## Al3PAsSb [P3m1], -2% uniaxial strain along [11-20]
PBE results
remark: without LO-TO splitting
top zone-centre optical mode: 419 1/cm

## KTaO3 [Pm-3m], (111) plane strained biaxially by +0.8%
PBEsol results
remark: doubtful; without LO-TO splitting
top zone-centre optical mode: 524 1/cm
experiment: unstrained KTaO3 (cubic perovskite, Pm-3m): highest zone-centre phonon = 838 cm⁻¹ (295 K, infrared reflectance)

## La2FeAlO6 [P4/mmm]
MACE-MPA-0 (machine-learned potential) results
remark: without LO-TO splitting
top zone-centre optical mode: 592 1/cm

## cubic SrF2 [Fm-3m]
PBEsol results
remark: without LO-TO splitting
top zone-centre optical mode: 284 1/cm
experiment: highest zone-centre phonon = 383 cm⁻¹ (fluorite, 300 K)

## WZ AlAs, lattice parameters set to GaAs values
PET-OMAD-S+D3(BJ) (machine-learned potential) results
remark: without LO-TO splitting
top zone-centre optical mode: 371 1/cm
experiment: unstrained AlAs (zinc blende, F-43m): highest zone-centre phonon = 363 cm⁻¹ (Raman)

## PbZnSe2 [I4/mcm]
PBE results
remark: without LO-TO splitting
top zone-centre optical mode: 210 1/cm

## CdHg4S5 [I-4m2]
PET-OMat-S (machine-learned potential) results
remark: without LO-TO splitting
top zone-centre optical mode: 257 1/cm

## SrCd2Sb2 [P-3m1]
PBE results
remark: without LO-TO splitting
top zone-centre optical mode: 129 1/cm

## ScLaAl2O6 [P-3m1]
r2SCAN results
remark: without LO-TO splitting
top zone-centre optical mode: 865 1/cm

## Zr4CAs4 [I4/mmm], (001) plane strained biaxially by -3.6%
PBEsol results
remark: without LO-TO splitting
top zone-centre optical mode: 478 1/cm

## ZnSiO3 [C2/m]
MACE-MPA-0 (machine-learned potential) results
remark: without LO-TO splitting
top zone-centre optical mode: 807 1/cm

## ThOs2B2 [Fddd], +0.5% biaxial strain in the (010) plane
PBEsol results
remark: without LO-TO splitting
top zone-centre optical mode: 808 1/cm